With DFT (PBE), we obtain for the monoclinic ordered AlP0.5As0.5 (010) surface (Cm) (slab thickness = 6.0 Å) an IP of 5.44 eV. With DFT (PBEsol), we obtain for a (10-10) slab of trigonal magnesium zinc oxide (MgZn5O6) (P31m) (slab thickness = 9.7 Å) a mean nearest-neighbor separation of 1.923 Å, a film thickness (nucleus to nucleus) of 8.160 Å and a minimum atomic pair distance r_min of 1.857 Å. With r2SCAN+D3(BJ), we obtain for a neutral S vacancy (site 4 of 4) in Mo3ReS8 (Imm2) (24-atom cell, from the pure elements) (remark: doubtful: it includes the strain energy of another functional's geometry) a formation energy E_f of 1.87 eV. With DFT (PBEsol), we obtain for cubic ordered Mn2RuSi0.75Ge0.25 (P-43m) (remark: doubtful) a DOS within ~0.4 eV of EF of 0.483 states/eV per atom, a max. atomic spin moment ms of 2.529 μ_B and an energy relative to the composition-weighted average of Mn2RuSi and Mn2RuGe in their F-43m forms of 1.643 meV per atom. With r2SCAN+rVV10, we obtain for a neutral Mo monovacancy (V_Mo) in trigonal TaMoS2Se2 (P3m1) (24-atom cell, chemical potentials of the pure elements) (remark: doubtful: it includes the strain energy of another functional's geometry) a formation energy E_f of 5.94 eV. Calculations on a (010) slab of monoclinic indium gallium aluminum nitride (InGa4AlN6) (Cm) (slab thickness = 14.7 Å) with PBE0@PBE yield a CBM depth below vacuum of 3.60 eV. Calculations on a 2D slab of rhombohedral WS2 (layer count 2) with r2SCAN+rVV10 yield a calculated electronic band gap of 1.49 eV. In the lab, WS2 (R3m) shows a band gap of 2.38 eV (nanostructure, 1 layer, 295 K, scanning tunnelling spectroscopy). Calculations on wurtzite CdSe (P63mc) with DFT (PBE) yield a length of lattice vector a of 4.383 Å and a c-axis lattice parameter of 7.154 Å. Experimentally, it has a = 6.05 Å. Calculations on AuCu3-type YIn3 with DFT (PBEsol) yield a length of lattice vector a of 4.553 Å, a mass density of 7.623 g/cm³, a mean nearest-neighbor separation of 3.220 Å and a minimum atomic pair distance r_min of 3.220 Å. In the lab, it shows a = 4.593 Å. With DFT-LDA, we obtain for the (010) surface of ZrTiSi4 (Amm2) (7.2 Å film) (remark: doubtful: it includes the strain energy of another functional's geometry) a surface energy per unit area of 2.28 J/m2. Calculations on orthorhombic Cd2HgSeTe2 (Imm2) with PET-MAD-S 1.6+D3(BJ) (machine-learned potential) yield a formation energy per atom of -0.46 eV atom⁻¹. Calculations on a neutral O monovacancy (V_O) (site 4 of 5) in rhombohedral ordered Mg0.2Zn0.8O (R3m) (30-atom cell, chemical potentials of the pure elements) with DFT (PBEsol) yield a formation energy E_f of 5.41 eV. Calculations on a 2D slab of β-GaSe (P63/mmc) (layer count 1) with r2SCAN+D3(BJ) yield a CBM depth below vacuum of 3.49 eV. When GaSe (phase not stated) is measured, the electron affinity is 3.35 eV. With PET-OMat-S (machine-learned potential), we obtain for BiSb3 (Fm-3m) a mean atomic volume of 28.5 A^3/atom. Calculations on a 2D slab of Si2CO2 with PBE+D3(BJ) yield an IP of 7.44 eV. With DFT (PBE), we obtain for the anti-NiAs-type NbN (10-10) surface (slab thickness = 7.8 Å) a vacuum work function of 3.62 eV. Experiment gives NbN (phase not stated) a work function of 3.92 eV. With r2SCAN+D4, we obtain for a neutral P interstitial in Ga7P4As3 (R3) (42-atom cell, from the pure elements) a formation energy E_f of 3.77 eV. With DFT (PBE), we obtain for Ti-site Nb (Nb_Ti) (next to 1 Hf, 3 Ti and 12 W) in trigonal ordered Hf0.25Zr0.25Ti0.5W2 (P3m1) (x_Nb = 16.7%) a length of lattice vector a of 5.382 Å, a c-axis lattice parameter of 8.620 Å, an avg. dopant–NN distance (16 neighbors) of 3.156 Å and a volume change per atom of 0.058 %. Calculations on F substituting for O (5-fold site) in SrRuO3 (Imma) (1 in 18) with DFT (r2SCAN) yield a DOS within ~0.4 eV of EF of 0.303 states/eV per atom, a spin polarization near the Fermi level of -85.18 %, a total magnetic moment per cell of 11 μ_B and a max. atomic spin moment ms of 1.109 μ_B. Calculations on the tetragonal ZrSiSe (100) surface (P4/nmm) (slab thickness = 9.0 Å) with DFT (PBEsol) yield a vacuum work function of 4.54 eV. With DFT (PBEsol), we obtain for the orthorhombic ordered Ta0.5Nb0.5N (100) surface (Imm2) (slab thickness = 7.3 Å) a vacuum work function of 4.29 eV. Calculations on a (11-20) slab of rhombohedral barium nitride (Ba2N) (R-3m) (slab thickness = 5.9 Å) with MACE-MPA-0 (machine-learned potential) yield a surface energy per unit area of 0.28 J/m2. With DFT (PBEsol), we obtain for N-site C (C_N) (site 2 of 4) in trigonal ordered Ga0.25Al0.75N (P3m1) (+3% biaxial strain in the (0001) plane, 1/16 doping) a total magnetic moment per cell of 0.999 μ_B and a max. atomic spin moment ms of 0.249 μ_B. With revPBE, we obtain for the trigonal ordered GaP0.5As0.5 (11-20) surface (P3m1) (slab thickness = 3.9 Å) a CBM depth below vacuum of 3.47 eV. Calculations on triclinic ordered In1.25Ga0.75O3 (P1) with DFT (PBE) yield a formation energy per atom of -1.61 eV atom⁻¹. Calculations on the hexagonal ordered Sc0.5Al0.5N (11-20) surface (P-6m2) (slab thickness = 5.2 Å) with hybrid DFT (HSE06) yield a calculated electronic band gap of 2.00 eV. With HSE06@PBE, we obtain for GaAl2P2As (Imm2) a calculated lowest direct band-gap energy E_dir of 2.398 eV. With DFT-LDA, we obtain for the (100) surface of YSc2InN4 (I-4m2) (6.9 Å film) (remark: doubtful: it includes the strain energy of another functional's geometry) a surface energy per unit area of 1.31 J/m2. Calculations on the orthorhombic Ti4CN (100) surface (Cmmm) (slab thickness = 3.5 Å) with DFT (PBEsol) yield a vacuum work function of 3.26 eV. Calculations on the orthorhombic Cs2ZrPAs (010) surface (Immm) (slab thickness = 10.7 Å) with DFT (PBE) yield a mean nearest-neighbor separation of 2.946 Å, a film thickness (nucleus to nucleus) of 9.229 Å and a minimum atomic pair distance r_min of 2.506 Å. Calculations on O-site F (F_O) (site 8 of 8) in monoclinic HfTi2SiO8 (Pm) (x_F = 6.25%) with DFT (PBEsol) yield a length of lattice vector a of 4.555 Å, a cell length b of 2.990 Å, a c-axis lattice parameter of 9.157 Å, an avg. dopant–NN distance (3 neighbors) of 2.163 Å and a volume change per atom of 1.555 %. With PBE0@PBE, we obtain for the t-HfO2 (100) surface (slab thickness = 8.9 Å) a calculated lowest direct band-gap energy E_dir of 5.685 eV. As measured, bulk HfO2 (phase not stated) has a smallest direct gap of 5.9 eV.